- chalcopyrite AgGaS2: PBE+D3 (remark: without LO-TO splitting) highest zone-center phonon frequency 356 cm⁻¹ [experiment: highest zone-centre phonon 368 cm⁻¹ (a transverse E mode)]
- rock-salt PbSe (space group Fm-3m): vdW-DF3-opt2 (remark: without LO-TO splitting) highest zone-center phonon frequency 50 cm⁻¹ [experiment: zone-centre TO phonon 44 cm⁻¹ (NaCl type, 77 K)]
- Hf2La2O7 pyrochlore: PET-OMat, harmonic, on a structure that the potential relaxed and DFT didn't (remark: without LO-TO splitting) highest zone-center phonon frequency 735 cm⁻¹ [experiment: highest zone-centre phonon 755 cm⁻¹ (pyrochlore, powder, highest Raman-active mode, F2g, Raman spectroscopy)]
- diamond-cubic Ge (space group Fd-3m): SCAN (remark: without LO-TO splitting) highest zone-center phonon frequency 298 cm⁻¹ [experiment: highest zone-centre phonon 300 cm⁻¹ (at room temperature, by Raman spectroscopy, on intrinsic Ge)]
- HT-CoLiO2: r²SCANh (remark: without LO-TO splitting) highest zone-center phonon frequency 627 cm⁻¹ [experiment: highest zone-centre phonon 594 cm⁻¹ (powder, Raman mapping)]
- orthorhombic Bi2Nb2O9Sr: revPBE+D3 (remark: without LO-TO splitting) highest zone-center phonon frequency 864 cm⁻¹
- delafossite CuLaO2: PBEsol, harmonic, on the crystal relaxed again in that (remark: without LO-TO splitting) highest zone-center phonon frequency 649 cm⁻¹ [experiment: highest zone-centre phonon 652 cm⁻¹ (3-layer polytype, powder, Raman)]
- Be (space group P63/mmc): r²SCAN-L (remark: without LO-TO splitting) highest zone-center phonon frequency 709 cm⁻¹
- rutile F2Zn: vdW-DF-cx (remark: without LO-TO splitting) highest zone-center phonon frequency 502 cm⁻¹ [experiment: highest zone-centre phonon 522 cm⁻¹ (rutile, single crystal, B2g mode)]
- beta-K2O4S: HSE06+D3 (remark: without LO-TO splitting) highest zone-center phonon frequency 1205 cm⁻¹ [experiment: highest zone-centre phonon 1146 cm⁻¹ (powder, Raman)]
- Mg3Al2Si3O12 (space group Ia-3d): B3LYP (remark: without LO-TO splitting) highest zone-center phonon frequency 1058 cm⁻¹
- α-F2HK: r²SCAN, harmonic (remark: without LO-TO splitting) highest zone-center phonon frequency 1366 cm⁻¹ [experiment: highest zone-centre phonon 1450 cm⁻¹ (infrared absorption between 90 and 293 K)]
- rock-salt SrO (space group Fm-3m): LAK (remark: without LO-TO splitting) highest zone-center phonon frequency 228 cm⁻¹ [experiment: highest zone-centre phonon 224.2 cm⁻¹ (TO mode)]
- rock-salt CaSe (space group Fm-3m): PET-MAD, harmonic, on a structure that the potential relaxed and DFT didn't (remark: without LO-TO splitting) highest zone-center phonon frequency 178 cm⁻¹ [experiment: highest zone-centre phonon 168 cm⁻¹ (single crystal, infrared reflection)]
- rock-salt NaBr (space group Fm-3m): rVV10 (remark: without LO-TO splitting) highest zone-center phonon frequency 141 cm⁻¹ [experiment: NaBr (Fm-3m): highest zone-centre phonon 135 cm⁻¹ (film, far-infrared transmission)]
- Al14Ca12O33 (space group I-4): SCAN (remark: without LO-TO splitting) highest zone-center phonon frequency 945 cm⁻¹